Simulation summary

PBEsol run on ordered Sn0.125Si0.875C (R3m, #160), shear strain of +2.4% between the [0001] and [1-100] directions finished: calculated energy band gap = 0.48 eV
PBE+D3(BJ) run on HfAsI (P3m1, #156), under biaxial strain of +2% in the (0001) plane, other dimensions fixed (remark: without LO-TO splitting) finished: highest-frequency Γ mode without LO–TO splitting = 205 cm-1
PBEsol run on BaTiO3 (Amm2), -0.8% biaxial strain in the (001) plane finished: static dielectric constant κ = 115.7 [experiment: unstrained BaTiO3 (orthorhombic perovskite, Amm2): static permittivity = 800 (213 to 268 K, approximate, below 100 MHz)]
optB86b-vdW run on VWSe2Te2 (P3m1, #156), in the unit cell of NbWSe2Te2 finished: magnetic moment per atom = 0.14 Bohr magnetons per atom
PET-OMat-S (machine-learned potential) run on ordered In0.5Ga0.5P (P3m1, #156), under uniaxial strain of +1% in the [11-20] direction finished: strain energy = 0.678 meV/atom, stress along the uniaxial loading direction (positive for tension) = 0.931 GPa
rSCAN run on GeSiO4 (I-4), -1% biaxial strain in the (001) plane (remark: doubtful: it includes the strain energy of another functional's geometry) finished: strain energy = 0.607 meV/atom
PBE run on B2 nickel titanium (Pm-3m, #221), under 9 GPa finished: volume = 13.0 A^3/atom [experiment: TiNi (P21/m) at ambient pressure: volume = 13.64 Å³/atom (diffraction)]
PET-OMAD-S (machine-learned potential) run on TaWN2 (P3m1, #156), +0.8% (0001) biaxial strain finished: volume = 12.3 A^3/atom
PET-OMat-S (machine-learned potential) run on SrCoSO2 (P4/mmm, #123) finished: elastic modulus C44 = 7.17 GPa, ν_VRH = 0.386
HSE03 run on KLaHfTiO6 (F-43m, #216) finished: calculated Eg (direct) = 3.579 eV
WC run on CsGaO2 (Fd-3m, #227), under 5 GPa finished: volume = 18.6 A^3/atom
LDA run on La2ScYO6 (P4/mmm) finished: volume = 13.9 A^3/atom
PBE run on GeSi5N8 (Pm), -1.5% biaxial strain in the (001) plane finished: CBM effective mass = 0.47 m0
PBEsol run on GeSi2O6 (C222, #21), under 3 GPa finished: length of lattice vector a = 5.102 Å, unit-cell edge length b = 8.919 Å, c-axis length = 5.639 Å, theoretical density = 2.909 g/cm³, nearest-neighbor distance averaged over all atoms = 1.621 Å, shortest Ge–neighbor distance in the first coordination shell = 1.725 Å
PBEsol run on ordered Mg0.5Cd0.5Cl2, free-standing 2D crystal, uniaxial ΔL/L0 = +1% along the in-plane direction orthogonal to a shortest lattice vector finished: strain energy = 0.343 meV/atom, uniaxial stress as force per unit width (positive for tension) = 0.299 N/m
PET-OMat-S (machine-learned potential) run on Fe4CoPtNi2 (P4mm, #99) finished: softest optical mode frequency at q = 0 (negative if unstable) = 82.01 cm-1
PET-OMat-S (machine-learned potential) run on Ta2InSnS4 (P-6m2, #187), under uniaxial strain of -0.75% in the [0001] direction finished: strain energy = 0.429 meV/atom, stress along the uniaxial loading direction (positive for tension) = -0.879 GPa
GFN1-xTB (tight binding) run on ordered Sn0.2Ge0.8 (R3m, #160) finished: incompressibility = 66 GPa
PBE run on beta-molybdenum disilicide (P6_222, #180), +3% (0001) biaxial strain finished: strain energy = 27.47 meV/atom, average in-plane normal stress (+ tensile, − compressive) = 10.26 GPa
PW91 run on InGaAsSb (R3m) finished: volume = 30.2 A^3/atom
PET-OMAD-S (machine-learned potential) run on MgBi (P-6m2, #187), -2% (0001) biaxial strain finished: volume = 26.4 A^3/atom
HSE06@PBE run on ordered Mg0.4Zn0.6O (Imm2, #44), under biaxial strain of +3% in the (010) plane, other dimensions fixed finished: calculated Eg (direct) = 3.062 eV [experiment: Mg0.4Zn0.6O (alloy, wurtzite, P63mc): optical gap = 4.35 eV (film, 298 K, approximate, excitonic absorption edge, barrier layers, optical transmittance)]
PET-MAD-S 1.6 (machine-learned potential) run on LiTlIn2C2 (P-6m2, #187) (remark: without LO-TO splitting) finished: highest-frequency Γ mode without LO–TO splitting = 1454 cm-1
r²SCAN run on GeHf2N4 (Pm, #6) finished: CBM effective mass = 0.42 m0